AM05 gives EuTiO3 (space group Pm-3m) a compression modulus of 190 GPa. When EuTiO3 (Pm-3m) is measured, the bulk modulus is 180.9 GPa (cubic perovskite, powder, 300 K, high-pressure x-ray diffraction).
revPBE+D3 gives Ba5In4Te4S7 (space group Imm2, No. 44) a ΔH_f of -1.35 eV/atom.
OFR2 gives Ti2CS (space group P63/mmc, No. 194) an isotropic modulus of rigidity of 140 GPa, a polycrystalline Young's modulus E of 338 GPa, an effective isotropic Poisson ratio of 0.206, a single-crystal elastic constant C11 of 351 GPa, a single-crystal elastic constant C12 of 104 GPa and a single-crystal elastic constant C13 of 111 GPa. Experimentally, it has a shear modulus of 125 GPa (hexagonal 211 MAX phase, ceramic, 300 K, ultrasonic echo-pulse), a Young's modulus of 292 GPa (hexagonal MAX phase, polycrystal, 298 K, sound velocities) and a Poisson's ratio of 0.16 (211 MAX phase).
HSE06+D3 gives tetragonal FeTe (space group P4/nmm, No. 129) (remark: D3 may have made this false) a local spin moment on Fe of 3.30 μ_B. Experimentally, FeTe (P4/nmm) has an ordered moment of 2.3 μB (for Fe, approximate).
r2SCAN0 gives D019 YAl3 (space group P63/mmc) a cell volume per atom of 19.6 Å³ per atom.
HSE06+D3 gives Cu3Au-type ScPt3 a cell volume per atom of 14.9 Å³ per atom. In experiments on it, the volume is 15.50 Å³/atom (diffraction).
HSE06+D3 gives ZrTe3O8 (space group Ia-3, No. 206) a ΔH_f of -1.66 eV/atom.
GGA-PBEsol gives rock-salt RbF (space group Fm-3m) a ΔH_f of -2.66 eV/atom. In experiments on it, the formation enthalpy is -132.8 kcal/mol (298 K).
r²SCAN predicts that akimotoite (MgSiO3) (space group R-3, No. 148) has a cell volume per atom of 8.7 Å³ per atom. In experiments on it, the volume is 8.75 Å³/atom (diffraction).
GGA-PBE predicts that half-Heusler LiZnN has a length of lattice vector a of 4.921 angstrom. As measured, it has a = 4.877 Å (fluorite type).
BLYP predicts that cubic Sb2O3 has a ΔH_f of -1.31 eV/atom. Experiment gives it a formation enthalpy of -721 kJ/mol (β, cubic).
GGA-PBEsol predicts that orthorhombic I (remark: of the electrons alone, at long wavelengths) has a refraction index of 4.10 and a birefringence Δn of 3.78. Experiment gives I (Cmce) a refractive index of 3.34 (at 1800 nm).